CsRbLi4Cl6 (C2/m) | SOGGA | ε∞ (isotropic average): 2.740 | mean long-wavelength refractive index: 1.655
chalcopyrite MgSiP2 | GGA-PBEsol (remark: doubtful) | ε∞ (isotropic average): 8.889 | mean long-wavelength refractive index: 2.981 [experimental value: electronic permittivity 7.423 (single crystal, in the basal plane, ellipsometry)]
ordered Mg0.5Cd0.5Al2O4 (F-43m, No. 216) | PBEsol+D4 | ε∞ (isotropic average): 3.412 | mean long-wavelength refractive index: 1.847 | birefringence (ne − no): 0.000
Cs2ThCl4I2 (C2/m, No. 12) | GGA-PBEsol | ε∞ (isotropic average): 3.229 | mean long-wavelength refractive index: 1.797
Sr4PoS3 (Pm-3m) | r²SCAN | ε∞ (isotropic average): 4.717 | mean long-wavelength refractive index: 2.172 | birefringence (ne − no): 0.000
NaLi2BiBr6 (R-3, No. 148) | AM05 | ε∞ (isotropic average): 3.734 | mean long-wavelength refractive index: 1.933 | birefringence (ne − no): -0.200
Y2CN2O2 (P6_3/mmc, No. 194) | HLE16 | ε∞ (isotropic average): 3.625 | mean long-wavelength refractive index: 1.904 | birefringence (ne − no): 0.307
wurtzite-stannite Cu2CdSiS4, +1.5% strain along [010], no Poisson relaxation | GGA-PBEsol (remark: doubtful) | ε∞ (isotropic average): 7.825 | mean long-wavelength refractive index: 2.797
SnZrSi2O7 (C2, No. 5) | AM05 | ε∞ (isotropic average): 4.154 | mean long-wavelength refractive index: 2.038
ordered Cs1.5Rb0.5CuP (Pm, No. 6), (100) plane strained biaxially by -3.6% | GGA-PBEsol (remark: doubtful) | ε∞ (isotropic average): 7.384 | mean long-wavelength refractive index: 2.717
ordered Ba0.75Sr0.25HN (Imm2, No. 44) | GGA-PBEsol (remark: doubtful) | ε∞ (isotropic average): 4.770 | mean long-wavelength refractive index: 2.184
Ba2HgSOBr2 (Cm, No. 8) | GGA-PBEsol | ε∞ (isotropic average): 4.080 | mean long-wavelength refractive index: 2.020